{"formula": "orthorhombic HfZrO2Se2", "sg": "Pmm2, No. 25", "xc": "GW (G0W0 from PBE)", "calculated band gap [eV]": 1.62}
{"formula": "AgCu2GaTe4", "sg": "Fmm2", "xc": "r2SCAN meta-GGA", "calculated band gap [eV]": 0.00}
{"formula": "BaSnO3", "sg": "R-3", "case": "at 20 GPa", "xc": "rigid-ion Morse (force field)", "remark": "doubtful: it relaxed to a cell whose proportions differ from the given one's by over 8%", "atomic volume [Å³/atom]": 14.1, "experiment": "BaSnO3 (Pm-3m) at ambient pressure: volume = 13.87 Å³/atom (diffraction)"}
{"formula": "tetragonal Ni12AlBi3", "sg": "P4/mmm, No. 123", "xc": "DFT (PBEsol)", "atomic volume [Å³/atom]": 12.8}
{"formula": "tetragonal Ru3Ni", "sg": "P4/mmm, No. 123", "xc": "DFT-LDA", "remark": "without LO-TO splitting", "highest optical phonon frequency at Γ [cm⁻¹]": 253}
{"formula": "Ba2PtNiSe6", "sg": "Fm-3m", "xc": "r2SCAN meta-GGA", "electronic DOS in a window of about ±0.2 eV centered on the Fermi energy [states/eV per atom]": 0.887, "Hill shear modulus [GPa]": 8.23, "VRH Young's modulus [GPa]": 23.72, "C11 [GPa]": 87.84, "C12 [GPa]": 56.94, "C44 [GPa]": 5.25}
{"formula": "triclinic Cs2AlGaC4O12", "sg": "P-1, No. 2", "case": "-1% [100] uniaxial strain", "xc": "HSE06 hybrid DFT", "absorption edge at α = 10 μm⁻¹ [eV]": 7.157, "reflectance at 589 nm [%]": 5.559, "index of refraction at 589 nm": 1.617, "extinction coefficient k at 589 nm": 0.000, "index of refraction at 193 nm": 1.847, "extinction coefficient k at 193 nm": 0.008}
{"formula": "Co2Ni2Cu3", "sg": "Imm2", "case": "at 16 GPa", "xc": "DFT (PBEsol)", "lattice parameter a [Å]": 2.404, "lattice parameter b [Å]": 3.474, "cell parameter along the c axis [Å]": 16.89, "ρ [g cm⁻³]": 10.02, "nearest-neighbor distance averaged over all atoms [Å]": 2.399, "shortest Ni–X distance (X in the first shell) [Å]": 2.392}
{"formula": "triclinic Ti8FeCo3In4", "sg": "P1, No. 1", "xc": "HSE06 hybrid DFT", "calculated band gap [eV]": 0.00}
{"formula": "PbCdSn2Se4", "sg": "I4/mmm", "xc": "AM05", "electronic DOS in a window of about ±0.2 eV centered on the Fermi energy [states/eV per atom]": 0.063}
{"formula": "monoclinic ScInGaAlAs4", "sg": "Pm, No. 6", "xc": "r2SCAN meta-GGA", "atomic volume [Å³/atom]": 25.6}
{"formula": "cubic ScNi4Zn", "sg": "F-43m, No. 216", "case": "(001) plane strained biaxially by +0.75%", "xc": "r2SCAN meta-GGA", "electronic DOS in a window of about ±0.2 eV centered on the Fermi energy [states/eV per atom]": 0.590, "ΔE vs. the undeformed cell [meV per atom]": 1.086, "average in-plane stress (σ_xx + σ_yy)/2 (tensile > 0) [GPa]": 1.839}
{"formula": "tetragonal Zr2NbSi2", "sg": "P4/mbm, No. 127", "case": "-2.4% [110] uniaxial strain", "xc": "MACE-MPA-0 (machine-learned potential)", "ΔE vs. the undeformed cell [meV per atom]": 7.980, "σ (uniaxial, tension positive) [GPa]": -6.004}
{"formula": "corundum-type V2O3", "sg": "R-3c, No. 167", "case": "(11-20) plane strained biaxially by -1%", "xc": "PBEsol+SOC", "total magnetic moment per atom [Bohr magnetons per atom]": 0.49}
{"formula": "tetragonal HfMn2Hg3", "sg": "P4/mmm, No. 123", "xc": "HLE17", "total magnetic moment per atom [Bohr magnetons per atom]": 0.00}
{"formula": "Pt2Ni3Pb4", "sg": "P3m1", "case": "-2.25% biaxial strain in the (0001) plane, other dimensions held", "xc": "r2SCAN+SOC", "electronic DOS in a window of about ±0.2 eV centered on the Fermi energy [states/eV per atom]": 0.480, "ΔE vs. the undeformed cell [meV per atom]": 16.73, "average in-plane stress (σ_xx + σ_yy)/2 (tensile > 0) [GPa]": -6.718}
{"formula": "trigonal Zn3HfRh8", "sg": "P3m1, No. 156", "xc": "PET-MAD-S 1.6 (machine-learned potential)", "atomic volume [Å³/atom]": 15.3}
{"formula": "triclinic C22H4F8O2", "sg": "P-1, No. 2", "case": "pressure: 4 GPa", "xc": "r2SCAN+D3(BJ)", "atomic volume [Å³/atom]": 9.0, "experiment": "C22H4F8O2 (P-1) at ambient pressure: volume = 11.08 Å³/atom (296 K, diffraction)"}
{"formula": "C4H12Br4FeAs", "sg": "F-43m", "case": "at 2 GPa", "xc": "HSEsol", "calculated band gap [eV]": 2.94}
{"formula": "rhombohedral CaZnCdWO6", "sg": "R3, No. 146", "xc": "HSE06 hybrid DFT", "calculated band gap [eV]": 4.39}
{"formula": "orthorhombic PdNi2B", "sg": "Cmcm, No. 63", "case": "(001) in-plane biaxial strain of +1%, no out-of-plane cell relaxation", "xc": "MACE-MPA-0 (machine-learned potential)", "ΔE vs. the undeformed cell [meV per atom]": 2.957, "average in-plane stress (σ_xx + σ_yy)/2 (tensile > 0) [GPa]": 4.346}
{"formula": "monoclinic Pb2H2Cl4", "sg": "P21/c, No. 14", "xc": "r2SCAN+rVV10", "remark": "doubtful", "cell parameter along the c axis [Å]": 9.101}
{"formula": "Sn3Si3N8", "sg": "R3", "xc": "PET-OMat-S (machine-learned potential)", "K_0 [GPa]": 171}
{"formula": "tetragonal HfTiAg3", "sg": "P4mm, No. 99", "case": "same cell size and shape as HfTiCu3", "xc": "DFT (PBEsol)", "nearest-neighbor distance averaged over all atoms [Å]": 2.636, "mean first-shell distance at the Ag site [Å]": 2.700}
{"formula": "orthorhombic CBrN", "sg": "Imm2, No. 44", "xc": "DFT-LDA", "direction-averaged hole mass m_h (harmonic mean) [m_0]": 1.271}
{"formula": "orthorhombic Y2ScGaN4", "sg": "Fmmm, No. 69", "xc": "r2SCAN meta-GGA", "remark": "doubtful", "average electron effective mass [m_0]": 0.28}
{"formula": "rhombohedral CoPd2Ni4", "sg": "R3m, No. 160", "xc": "r2SCAN meta-GGA", "total magnetic moment per atom [Bohr magnetons per atom]": 0.81}
{"formula": "monoclinic CdHgZn2Te4", "sg": "Pm, No. 6", "xc": "Stillinger-Weber (force field)", "remark": "without LO-TO splitting", "highest optical phonon frequency at Γ [cm⁻¹]": 269}
{"formula": "ScHfNi4Si2", "sg": "Amm2", "xc": "DFT (PBEsol)", "lowest optical-branch frequency at the BZ center (negative for an imaginary mode) [cm⁻¹]": 105.1}
{"formula": "tetragonal BaSrPb", "sg": "P4/nmm, No. 129", "xc": "DFT (PBEsol)", "atomic volume [Å³/atom]": 41.8}
{"formula": "monoclinic Zn2CrO4", "sg": "C2/c, No. 15", "xc": "r2SCAN meta-GGA", "total magnetic moment per atom [Bohr magnetons per atom]": 0.29}
{"formula": "WMn2GaB4", "sg": "Pmmm", "xc": "BEEF-vdW", "total magnetic moment per atom [Bohr magnetons per atom]": 0.35}